First-principles data

CsAuSn15Te15 (space group No. 1) / r2SCAN+rVV10 / volume: 32.2 Å³ per atom
Tl3O(BrO4) (space group No. 4) / r²SCAN / volume: 22.0 Å³ per atom
Hf2Zr4SiBr12 (space group No. 2) / r2SCAN+rVV10 / volume: 27.0 Å³ per atom
Bi3AsO6 (space group No. 12) / r²SCAN / volume: 16.4 Å³ per atom
NiAl2GeO6 (space group R3) / r2SCAN+U / volume: 9.0 Å³ per atom
ZrFeSi (space group No. 62) / GGA-PBEsol / volume: 14.4 Å³ per atom
caesium aluminate (space group No. 15) / r²SCAN / volume: 20.5 Å³ per atom [experimental value: CsAlO2 (Fd-3m): volume = 16.60 Å³/atom (diffraction)]
AcRhSi3 (space group No. 107) / r²SCAN / volume: 18.9 Å³ per atom
Fe4CoSb2Te2 (space group No. 8) / r²SCAN / volume: 19.6 Å³ per atom
ZnBe4O5 (space group No. 4) / r²SCAN / volume: 7.7 Å³ per atom
MnCo4Al5 (space group P4/m) / r²SCAN / volume: 11.9 Å³ per atom
CuAl3PN5 (space group No. 121) / r2SCAN+rVV10 / volume: 10.0 Å³ per atom